1. silicon(IV) oxide (C2, #5), +1.5% biaxial strain parallel to (001): PET-OMat-S+D3(BJ) (machine-learned potential) strain energy 2.704 meV atom⁻¹, average in-plane stress (tensile positive) 1.686 GPa
2. SnGe2Si3N8 (Pm, #6): MACE-MPA-0 (machine-learned potential) lowest zone-centre optic mode frequency (negative when imaginary) 88.52 cm^-1
3. W2Mo2S7Se (P3m1): GGA-PBEsol calculated energy band gap 0.60 eV
4. CaZnF2I2 (R-3m, #166): GGA-PBE calculated minimum direct band gap 3.091 eV
5. Li2MnCoAs2 (P-4m2, #115), +2.4% biaxial strain in (001), no Poisson relaxation: revTPSS (remark: doubtful) net magnetization 0.30 Bohr magnetons per atom
6. wurtzite zinc monosulfide: PBE+D3 calculated minimum direct band gap 2.226 eV [expt.: band gap 3.91 eV (2H, 2 K, gap at Gamma)]
7. Ge3Sn3N8 (Imm2, #44): GGA-PBE ρ 6.786 g cm⁻³, mean nearest-neighbour (NN) spacing 2.018 Å, unit cell dimension a 6.168 Å, lattice constant b 6.229 Å, unit-cell edge length c 8.740 Å, d_avg (Sn site to first-shell neighbours) 2.142 Å
8. CdSe (Fm-3m): PET-OMat-S (machine-learned potential) volume 23.7 A^3/atom [expt.: CdSe (P63mc): volume 28.05 Å³/atom (diffraction)]
9. eta-AuSn4 (Ccce, #68), +1.6% biaxial strain parallel to (010): GGA-PBEsol density of states within about 0.2 eV of the Fermi energy 0.429 states/eV per atom, average in-plane stress (tensile positive) 1.137 GPa
10. Hf2ZrTiN4 (Cm, #8), +3% biaxial strain parallel to (001): LDA first-shell Hf bond distance (max.) 2.275 Å, (001) out-of-plane strain -1.896 %
11. MgZn3O4 (P3m1, #156), -3.6% biaxial strain parallel to (0001): HSE06@PBE calculated minimum direct band gap 2.963 eV [expt.: Mg0.25Zn0.75O (alloy, wurtzite, P63mc): band gap 3.8 eV (film, 300 K, optical absorption)]
12. GePtS2Se2 (P3m1), +1.5% biaxial strain in the (0001) plane: PBE+D3(BJ) unit cell dimension a 3.644 Å, unit-cell edge length c 21.14 Å, ρ 6.690 g cm⁻³, mean nearest-neighbour (NN) spacing 2.483 Å, shortest center-to-vertex distance in the Ge coordination polyhedron 2.489 Å, first-shell Ge bond distance (max.) 2.581 Å
13. In3NPAs (P3m1): GGA-PBEsol volume 22.7 A^3/atom
14. Mg7S3Se2Te2 (Imm2, #44): SevenNet-l3i5 (machine-learned potential) (remark: without LO-TO splitting) highest Γ-point phonon frequency 342 cm^-1
15. WNbSi2 (R-3m, #166): r²SCAN ρ 8.499 g cm⁻³, mean nearest-neighbour (NN) spacing 2.516 Å, unit cell dimension a 3.605 Å, unit-cell edge length c 17.33 Å, mean bond length between the W site and its 6 nearest neighbours 2.497 Å
16. Bi3Sb3SeS2Te6, isolated sheet, +1.6% in-plane biaxial strain: GGA-PBEsol (remark: doubtful) E_vac − E_VBM 5.12 eV